DFT results

Experimentally, KBr (Fm-3m) has a volume of 35.69 Å³/atom (diffraction).
Task: estimate the AM05 result for B1 KBr.
Answer: volume per atom 37.0 A^3/atom

In experiments on CsSmCdSe3 (Cmcm), the volume is 31.66 Å³/atom (153 K, diffraction).
Q: What does vdW-DF2 give for orthorhombic CsSmCdSe₃ (Cmcm, no. 63)?
A: The volume per atom is 35.4 A^3/atom.

In the lab, NaF (Fm-3m) shows a volume of 12.49 Å³/atom (341 K, diffraction).
Q: What does MS2 give for rock-salt NaF (Fm-3m)?
A: The volume per atom is 12.2 A^3/atom.

Experiment gives LiBO2 (P21/c) a volume of 9.26 Å³/atom (diffraction).
Q: What does BLYP give for LiBO2 (P21/c)?
A: The volume per atom is 10.1 A^3/atom.

Task: estimate the PBE+D3 result for tetragonal NdAlGe (I4₁md, no. 109).
Answer: volume per atom 21.7 A^3/atom

In the lab, Ag8SiS6 (Pna21) shows a volume of 19.59 Å³/atom (diffraction).
Task: estimate the vdW-DF3-opt2 result for orthorhombic Ag₈SiS₆ (remark: it relaxed far from the starting structure).
Answer: volume per atom 19.5 A^3/atom

Measurements on NdScO3 (Pnma) find a volume of 12.91 Å³/atom (diffraction).
Task: estimate the B3LYP result for NdScO3 (Pnma).
Answer: volume per atom 13.3 A^3/atom

Measurements on ZrCl2 (R3m) find a volume of 21.33 Å³/atom (diffraction).
Q: What does PBE give for 3R-ZrCl₂?
A: The volume per atom is 25.3 A^3/atom.